Calculations on Hf2C (P-3m1) (at the lattice parameters of Ta2C) with hybrid DFT (HSE06) yield a calculated band gap of 0.00 eV.
Calculations on ordered Mg0.5Zn0.5O (P-6m2) (+2.4% strain applied along the [1-100] axis) with CAM-B3LYP yield a calculated band gap of 6.00 eV. When Mg0.5Zn0.5O (alloy, P63mc) is measured, the band gap is 4.5 eV (film).
With DFT (PBEsol), we obtain for CsNaH2I4 (I422) a mean atomic volume of 35.7 A^3/atom.
With rVV10, we obtain for SrOBr (C2/m) (remark: without LO-TO splitting) a highest optical phonon frequency at Γ of 775 cm-1.
Calculations on SrPt2ZnIn (I-4m2) with optPBE-vdW yield a mean atomic volume of 22.2 A^3/atom.
With PET-OMat-S (machine-learned potential), we obtain for BaZrF6 (Cmme) (+1.5% biaxial strain in the (001) plane) a wavenumber of the lowest-lying optical phonon at the Brillouin zone centre (negative if imaginary) of 51.95 cm-1.
Calculations on InGa3AsBi3 (Amm2) (under biaxial strain of +1% in the (001) plane) with hybrid DFT (HSE06) yield a mean atomic volume of 31.3 A^3/atom.
Calculations on LuGeTe (P4/nmm) with DFT-LDA yield an electronic density of states near the Fermi level (within about 0.2 eV) of 0.473 states/eV per atom.
With MACE-MPA-0 (machine-learned potential), we obtain for Ta2FeZn3 (R-3m) (remark: not the ground state) a ΔH_f of -0.02 eV/atom.
With DFT (PBEsol), we obtain for β-InCl a wavenumber of the lowest-lying optical phonon at the Brillouin zone centre (negative if imaginary) of 24.33 cm-1.
With HISS, we obtain for CaIn2SnO6 (R3) (at 3 gigapascals) a wavenumber of the lowest-lying optical phonon at the Brillouin zone centre (negative if imaginary) of 144.4 cm-1.
Calculations on CdZrO3 (Pnma) with DFT (r2SCAN) yield a wavenumber of the lowest-lying optical phonon at the Brillouin zone centre (negative if imaginary) of -27.82 cm-1, an average ε_∞ of 4.884 and an isotropically averaged refractive index n(λ → ∞) of 2.210.
Calculations on Zr6Ni2ON (C2/m) with MS-B86bl yield a ΔH_f of -1.13 eV/atom.
With hybrid DFT (HSE06), we obtain for Be5Cu (F-43m) (on the lattice of Be5Pd) a calculated band gap of 0.00 eV.
With HSE12s, we obtain for rutile VO2 (P42/mnm) (remark: doubtful) a calculated band gap of 1.01 eV. Experiment gives VO2 (P21/c) an optical gap of 0.6 eV (threshold of d-d transitions, optical absorption).
With AM05, we obtain for BaMgSO (Cmcm) (remark: doubtful: it includes the strain energy of another functional's geometry) a ΔH_f of -2.33 eV/atom.